ScHO$_2$ (space group Cmc2$_1$, #36), at 4 GPa by CHGNet 0.3.0+D3(BJ) (machine-learned potential) => softest optical mode frequency at q = 0 (negative if unstable) 137.5 cm⁻¹
MgZnAsI (space group P3m1) by GGA-PBEsol => softest optical mode frequency at q = 0 (negative if unstable) 42.33 cm⁻¹
Na4AsBr (space group I4/mmm), under biaxial strain of -3% in the (001) plane by GGA-PBE => softest optical mode frequency at q = 0 (negative if unstable) 53.97 cm⁻¹
Cu2InGaO4 (space group C2/m) by MACE-MPA-0 (machine-learned potential) => softest optical mode frequency at q = 0 (negative if unstable) 83.60 cm⁻¹
half-Heusler RuNbSb by GGA-PBE => softest optical mode frequency at q = 0 (negative if unstable) 180.2 cm⁻¹
Cd2AsBr (space group P3m1) by GGA-PBE => softest optical mode frequency at q = 0 (negative if unstable) 28.42 cm⁻¹
Mg3ZnO4 (space group C2/m) by PET-OMat-S (machine-learned potential) => softest optical mode frequency at q = 0 (negative if unstable) 144.7 cm⁻¹
ZrTaN2 (space group P-6m2), -0.75% uniaxial strain along [11-20] by GGA-PBE => softest optical mode frequency at q = 0 (negative if unstable) 134.9 cm⁻¹
titanium dioxide (space group Pnma, #62) by GGA-PBEsol => softest optical mode frequency at q = 0 (negative if unstable) 32.02 cm⁻¹, mean high-frequency relative permittivity 4.350, directionally averaged long-wavelength refractive index 2.086 [experiment: TiO2 (P42/mnm): electronic permittivity 6.34 (average over crystal directions); TiO2 (phase not stated): refractive index 2.58]
Pd$_2$Y$_2$SiTe (space group R3m, #160) by PET-OMat-S (machine-learned potential) => softest optical mode frequency at q = 0 (negative if unstable) 64.71 cm⁻¹
GaIn$_2$As$_2$Sb (space group P-3m1, #164), -1.6% biaxial strain in the (0001) plane by r2SCAN meta-GGA => softest optical mode frequency at q = 0 (negative if unstable) 58.70 cm⁻¹
monoclinic InSe (space group C2/m), +0.75% biaxial strain in the (010) plane by PBE+D3 (remark: doubtful: it relaxed to a cell whose proportions differ from the given one's by over 8%) => softest optical mode frequency at q = 0 (negative if unstable) 53.93 cm⁻¹
SbScSe2Te (space group R3m) by PBE+D3(BJ) => softest optical mode frequency at q = 0 (negative if unstable) 51.84 cm⁻¹
NbGaRb$_8$O$_8$ (space group C2/m, #12) by SevenNet-l3i5 (machine-learned potential) => softest optical mode frequency at q = 0 (negative if unstable) -195.8 cm⁻¹
selenium (space group P3$_1$21, #152) by PET-MAD-S 1.6+D3(BJ) (machine-learned potential) (remark: doubtful: it relaxed to a cell whose proportions differ from the given one's by over 8%) => softest optical mode frequency at q = 0 (negative if unstable) 94.50 cm⁻¹
Sc$_2$Sb$_2$SeS$_3$Te$_2$, two-dimensional crystal by PET-OMat-S (machine-learned potential) => softest optical mode frequency at q = 0 (negative if unstable) 48.01 cm⁻¹
GaAlAsSb (space group R3m), +2% biaxial strain in the (0001) plane by GGA-PBE => softest optical mode frequency at q = 0 (negative if unstable) 52.92 cm⁻¹
ordered Sn$_{0.6}$Si$_{0.4}$ (space group R3m, #160) by GGA-PBEsol => softest optical mode frequency at q = 0 (negative if unstable) 29.86 cm⁻¹
W3TaGeSi7 (space group Imm2) by SevenNet-0 (machine-learned potential) => softest optical mode frequency at q = 0 (negative if unstable) 74.83 cm⁻¹
RuMo (space group P-6m2, #187), at 7.5 GPa by GGA-PBEsol => softest optical mode frequency at q = 0 (negative if unstable) 140.1 cm⁻¹
lithium thiophosphate (space group I-42m, #121), at 5 GPa by GGA-PBE => softest optical mode frequency at q = 0 (negative if unstable) 83.45 cm⁻¹
MgAl2S2Se2 (space group R-3m), -2.4% biaxial strain in the (0001) plane, other dimensions held by MACE-MPA-0+D3(BJ) (machine-learned potential) => softest optical mode frequency at q = 0 (negative if unstable) 44.11 cm⁻¹
B2 MgSc (space group Pm-3m), +2% uniaxial strain along [110] by PET-MAD-S 1.6 (machine-learned potential) => softest optical mode frequency at q = 0 (negative if unstable) 264.8 cm⁻¹
GaAlPAs (space group Pmm2), -0.8% uniaxial strain along [010] by GGA-PBEsol => softest optical mode frequency at q = 0 (negative if unstable) 93.48 cm⁻¹
α-MoSi2 (space group I4/mmm) by DFT-LDA => softest optical mode frequency at q = 0 (negative if unstable) 279.8 cm⁻¹
CdHgSSe (space group R3m), -1% biaxial strain in the (0001) plane by revPBE => softest optical mode frequency at q = 0 (negative if unstable) 26.41 cm⁻¹
ZnCdMg$_2$O$_4$ (space group P4/mmm, #123), -0.5% biaxial strain in the (100) plane by MACE-MPA-0 (machine-learned potential) => softest optical mode frequency at q = 0 (negative if unstable) 103.5 cm⁻¹
ordered Ga$_{0.5}$Al$_{0.5}$P (space group P3m1, #156) by GGA-PBEsol => softest optical mode frequency at q = 0 (negative if unstable) 86.72 cm⁻¹, mean high-frequency relative permittivity 9.464
VTiO$_4$ (space group I-4m2, #119) by SevenNet-0 (machine-learned potential) => softest optical mode frequency at q = 0 (negative if unstable) -76.46 cm⁻¹
Sn$_2$FeMn$_5$ (space group Amm2, #38) by PET-OMat-S (machine-learned potential) => softest optical mode frequency at q = 0 (negative if unstable) 105.2 cm⁻¹
SnSi$_5$C$_4$Ge$_2$ (space group P3m1, #156) by PET-OMAD-S (machine-learned potential) => softest optical mode frequency at q = 0 (negative if unstable) 52.45 cm⁻¹
TaCu (space group Cmcm, #63) by EAM (force field) (remark: doubtful: it relaxed to a cell whose proportions differ from the given one's by over 8%) => softest optical mode frequency at q = 0 (negative if unstable) 68.62 cm⁻¹